Calculated properties

MnCo2InN (P4/mmm) by DFT-LDA => density of states within about 0.2 eV of the Fermi energy 1.054 states/eV per atom, spin polarisation in the vicinity of the Fermi level -50.35 %, largest on-site spin moment 0.591 Bohr magnetons
C$_9$H$_7$P$_3$ (P$\bar{1}$), +2% biaxial strain in the (001) plane, other dimensions held by r2SCAN+D3(BJ) (remark: doubtful) => average electron effective mass 1.77 m_0
ClLaNb$_2$O$_7$Zn (P4/mmm) by GGA-PBEsol (remark: doubtful) => hole conductivity effective mass (directional harmonic mean) 0.969 m_0
C$_{14}$H$_{14}$NiO$_{16}$ (P$\bar{1}$) by rVV10 => cell volume per atom 9.3 Å3/atom [measured: volume = 9.54 Å³/atom (150 K, diffraction)]
Mg2Cu3SbO6 (R-3c), -1.6% biaxial strain in the (10-10) plane by r²SCAN => strain energy E$_s$ 7.173 meV/atom, half-trace of the in-plane stress tensor (compression negative) -5.914 GPa
alpha-alane, at 10 GPa by GGA-PBEsol => hole conductivity effective mass (directional harmonic mean) 0.712 m_0
CrI$_6$Mn$_2$ (C2/m), +0.5% biaxial strain in the (001) plane by BEEF-vdW => largest on-site spin moment 4.423 Bohr magnetons, strain energy E$_s$ 0.250 meV/atom, half-trace of the in-plane stress tensor (compression negative) 0.246 GPa
AlCd$_4$O$_7$Sc (P6$_3$/mmc) by rSCAN => theoretical energy band gap 0.71 eV
Be4Mg2SeTe5 (Cm) by LAK (remark: doubtful) => average electron effective mass 0.41 m_0
AgCo$_4$ (I4/m), -1.5% biaxial strain in the (001) plane by DFT-LDA => magnetization M 1.28 μB/atom
CoCuIn$_6$Pd$_8$ (I4/mmm) by r²SCAN => magnetization M 0.13 μB/atom
Pt3Cu5 (P4mm), on the lattice of Ni3Cu5 by GGA-PBEsol => density of states within about 0.2 eV of the Fermi energy 0.453 states/eV per atom
SnMo3S2Se6 (P3m1) by rev-vdW-DF2 => reflectivity R(λ = 589 nm) 44.40 %, n(589 nm) 4.437, optical constant k at λ = 589 nm 1.537, n(193 nm) 1.317, optical constant k at λ = 193 nm 2.024
Al$_2$Ca$_2$Cu$_5$ (P4/mmm) by HSE (remark: doubtful) => density of states within about 0.2 eV of the Fermi energy 0.319 states/eV per atom
Fe$_6$InSi (R$\bar{3}$m), spins ferromagnetic by RPA@PBEsol (remark: doubtful: it includes the strain energy of another functional's geometry) => enthalpy of formation 0.00 eV per atom
Nb$_4$Se$_{10}$W (R3m) by r2SCAN+rVV10 => a-axis length 3.431 angstrom, c lattice constant 96.33 angstrom, ρ 6.822 g/cc, average nearest-neighbour interatomic distance 2.586 angstrom, shortest bond length from W to its first coordination sphere 2.557 angstrom, longest W bond length in the first coordination shell 2.558 angstrom
CoN$_2$Ti (P3m1) by PET-OMat-S (machine-learned potential) => incompressibility 222 GPa
CoGdGe$_3$ (Cmmm) by GGA-PBEsol => density of states within about 0.2 eV of the Fermi energy 0.570 states/eV per atom, spin polarisation in the vicinity of the Fermi level -7.89 %, Voigt–Reuss–Hill shear modulus 61.21 GPa, polycrystalline Young's modulus (Hill) 154.7 GPa, largest on-site spin moment 7.003 Bohr magnetons, energy relative to the I4mm phase 24.07 meV/atom
GePtSr (P2$_1$3) by MACE-MPA-0 (machine-learned potential) => cell volume per atom 25.0 Å3/atom
As$_2$Te$_5$ (C2/m), +2% biaxial strain in the (100) plane by r2SCAN+D3(BJ) => cell volume per atom 32.1 Å3/atom
Al$_3$As$_4$In$_5$Sb$_4$ (R3m) by HSE => cell volume per atom 29.5 Å3/atom
Ag$_2$HfO$_6$Se (R3), on the lattice of Ag2HfTeO6 by r2SCANh => theoretical energy band gap 1.58 eV
Ag$_3$La$_4$Pd (Pmm2) by r²SCAN => longest La bond length in the first coordination shell 3.398 angstrom
MoNi4 (I4/m), +1% biaxial strain in the (110) plane by mBEEF => density of states within about 0.2 eV of the Fermi energy 1.001 states/eV per atom